First-principles data

| crystal | symmetry | system | functional | result | experimental value |
|---|---|---|---|---|---|
| Rh5Pt2 | C2/m | - | DFT-r2SCAN | shear modulus G 141 GPa; tensile modulus 363 GPa | - |
| MgIn2S4 | P4122 | temperature: 300 | r²SCAN+rVV10 | highest principal lattice thermal conductivity (LTC) at 300 K from an r2SCAN phonon BTE calculation 6.19 W/m·K; lattice contribution to the thermal conductivity at 300 K (directional average, single isotope per element, r2SCAN + BTE) 5.65 W/m·K; 4ph share of heat-carrying phonon scattering at T = 300 K in vdW-corrected r2SCAN 6.43 %; mean free path above which phonons carry half of the heat at 300 K (Boltzmann transport, r²SCAN) 203.7 nm; lattice thermal conductivity along the a axis at 300 K from the Boltzmann transport equation with r2SCAN 5.37 W/m·K; r2SCAN lattice thermal conductivity κ_L in the b direction at 300 K from the phonon Boltzmann equation 5.37 W/m·K | - |
| LuMn2O5 | Pbam | - | DFT-r2SCAN | heat of formation -2.70 eV/atom | - |
| Ba3WO6 | Fm-3m | - | r²SCANh | magnetic moment 0.00 μ_B/atom | - |
| Ag2BeSnTe4 | I-4 | - | DFT-HSE06 | calculated energy gap 1.18 eV | - |
| Cu2CdSiTeS3 | Pmn21 | - | DFT-r2SCAN | volume 21.2 Å^3/atom | - |
| olivine-type BeAl2O4 | - | - | DD-RSH-CAM | calculated energy gap 10.40 eV | band gap = 9.0 eV (single crystal, 300 K, estimate from VUV reflection and luminescence excitation spectra) |
| LiLa4CuO8 | Cmmm | (100) surface | DFT-r2SCAN | surface energy per unit area 1.13 J/m2 | - |
| GaTi8N4 | I4/m | (210) surface plane | DFT-r2SCAN | surface energy per unit area 2.23 J/m2 | - |
| YbIn3 | Pm-3m | - | DFT-r2SCAN | shear modulus G 33 GPa; tensile modulus 82 GPa | - |
| Y4ZnS3 | R-3m | - | DFT-r2SCAN | magnetic moment 0.00 μ_B/atom | - |
| Sc7Si2Te2 | Imm2 | (001) surface plane | DFT-r2SCAN | surface energy per unit area 0.99 J/m2 | - |
| Sc4PdZn3 | P4/mmm | - | DFT-r2SCAN | bulk modulus K 90 GPa | - |
| Sc2Ti2N3 | C2/m | - | DFT-r2SCAN | orientationally averaged coefficient of linear thermal expansion α_L at 300 K from fully quasiharmonic r²SCAN calculations 6.7 ppm/K; percentage of the positive CTE contribution offset by negative-Grüneisen modes at 300 K (r2SCAN) 0.00 % | - |
| CaAg10Zn2 | Fmmm | - | phonons alone in r²SCAN, at 300 K | r2SCAN electron mean free path at 300 K 15.5 nm | - |
| Tl2MnSnSe4 | I-42m | - | r²SCAN+rVV10 | ρ_calc 6.85 g cm⁻³; decomposition energy ΔE_d (compound minus competing phases) -6 meV atom⁻¹; E_coh 3.41 eV/atom | - |